Computed values

Compound	Symmetry	Case	observed	Theory	Remark	Result
2H graphite (C)	-	+2.4% [11-20]/[0001] shear strain	-	r2SCAN+rVV10	-	nearest-neighbor distance averaged over all atoms 1.418 Å; minimum distance from C to its nearest neighbors 1.418 Å; longest C–neighbour distance in the first coordination sphere 1.418 Å
Li$_3$GaP$_2$O$_8$	C2/m	-	-	r2SCAN meta-GGA	without LO-TO splitting	highest-frequency Γ mode without LO–TO splitting 1194 1/cm
Ba2GaTe4	P21/m	-	-	DFT (PBEsol)	-	volume 35.2 A^3/atom
La$_2$AgAl$_7$	P4mm	-	-	HSE06 hybrid DFT	-	volume 21.1 A^3/atom
Ga4N2PAs	I-4	-	-	r2SCAN+SOC	-	calculated min. direct gap 1.360 eV
Ba3SrNb2O9	P-3m1	-4.5% biaxial strain in the (10-10) plane, other dimensions held	-	HSE06+BSE	-	binding energy E$_b$ of the lowest-energy direct exciton 0.622 eV; optical gap (lowest bright exciton) 4.088 eV; index of refraction at 589 nm (excitons included) 2.232
rhombohedral CsGeBr3	R3m	-	-	HSE06 hybrid DFT	-	volume 37.9 A^3/atom
PdCu$_3$	Cmcm	-	PdCu3 (P4/mmm): volume 12.50 Å³/atom (diffraction)	AM05	-	volume 12.3 A^3/atom
Y$_2$Pt$_2$Te	P-6m2	-	-	PET-OMat-S (machine-learned potential)	-	formation energy -1.19 eV atom⁻¹
CrIr$_5$	P-62m	-	-	HSE06 hybrid DFT	-	formation energy 0.10 eV atom⁻¹
SnTe	Pnma	-2% (100) biaxial strain	unstrained SnTe (rock salt, Fm-3m): band gap 0.18 eV	MGGAC	doubtful: the gap is so narrow that the bands may be crossed or inverted	calculated min. direct gap 0.608 eV
B3N2As	P3m1	-	-	RPA@r2SCAN	-	formation energy -0.17 eV atom⁻¹
BeZn3SeTeS2	Pmm2, orthorhombic	-	-	DFT (PBEsol)	-	lowest zone-centre optic mode frequency (negative when imaginary) 57.01 1/cm
CoInSn$_4$	P4/mmm	keeping the CoAuSn$_4$ lattice	-	DFT (PBEsol)	-	direction-averaged Drude plasma frequency 5.372 eV; bare in-plane plasma frequency ω$_p$,ab 5.612 eV; c-axis Drude plasma frequency 4.856 eV; bulk resistivity × MFP, directional mean 11.71 10⁻¹⁶ Ω m²; product of resistivity and electron mean free path in the ab plane 10.78 10⁻¹⁶ Ω m²; ρλ figure of merit for c-axis transport 14.16 10⁻¹⁶ Ω m²
Zr$_2$P$_2$O	C2/m	-3% (100) biaxial strain	-	HISS+SOC	-	calculated band gap 0.00 eV
MoSi2-type Ti2Pd	I4/mmm	-4.5% biaxial strain in the (100) plane	-	HSE06 hybrid DFT	without LO-TO splitting	highest-frequency Γ mode without LO–TO splitting 343 1/cm
SnGeC6	P3m1	-	-	MS1	-	electronic density of states near the Fermi level (within about 0.2 eV) 0.148 states/eV per atom
Sr$_2$PtAu	Amm2	-	-	PET-OMat-S (machine-learned potential)	without LO-TO splitting	highest-frequency Γ mode without LO–TO splitting 134 1/cm
CoRh2Zn	P4/mmm	-	-	DFT (PBEsol)	-	volume 12.8 A^3/atom
Li$_2$GeF$_6$	P-31m	-	Li2GeF6 (P321): volume 10.48 Å³/atom (diffraction)	optB86b-vdW	-	volume 10.0 A^3/atom
Mg2SeTe	R-3m	-	-	MN12-L	-	effective mass of electrons 0.30 mₑ
CaIr$_2$SiGe	I4mm	+2% (100) biaxial strain	-	HSE06 hybrid DFT	-	electronic density of states near the Fermi level (within about 0.2 eV) 0.210 states/eV per atom; strain energy per atom 11.08 meV/atom; direction-averaged in-plane stress σ$_{ip}$ (positive for tension) 4.982 GPa
Ga$_3$AlP$_2$As$_2$	P3m1	uniaxial strain ε = +1.6% along [1-100]	-	r2SCAN meta-GGA	doubtful	⟨ε$_∞$⟩ 9.546; orientationally averaged refractive index in the long-wavelength limit 3.090
CoPt3	C2/m	+2.4% biaxial strain in the (001) plane	-	r2SCAN meta-GGA	-	lowest zone-centre optic mode frequency (negative when imaginary) 80.10 1/cm
Ta2NbSi2	P4/mbm	-	-	PET-OMAD-S (machine-learned potential)	without LO-TO splitting	highest-frequency Γ mode without LO–TO splitting 465 1/cm
ScAlSn	I4/mmm	-	-	HSE06 hybrid DFT	-	electronic density of states near the Fermi level (within about 0.2 eV) 0.350 states/eV per atom
Hf$_3$NbNi$_2$	Fmm2	-	-	r2SCAN+rVV10	-	formation energy -0.29 eV atom⁻¹
TiNbSiC	P-6m2	keeping the TiNbGaC lattice	-	DFT (PBEsol)	-	electrical resistivity at 300 K 25.4 micro-ohm cm
VPd$_2$Ag	P4/mmm	-	-	BLYP	-	volume 16.3 A^3/atom
Hf4AgN2S	P-6m2	-	-	r2SCAN+SOC	-	calculated band gap 0.00 eV
CaYZn$_4$	F-43m	-	-	r2SCAN meta-GGA	-	formation energy -0.32 eV atom⁻¹
KCuO	I4/mmm	-3% biaxial strain in the (001) plane	-	SevenNet-l3i5 (machine-learned potential)	-	lowest zone-centre optic mode frequency (negative when imaginary) 52.90 1/cm